Er5Sb3 (Pnma): calculated and measured properties

Volume. Experiment gives 26.66 Å³/atom (diffraction). Calculations give 26.64 Å³/atom with r2SCAN+rVV10.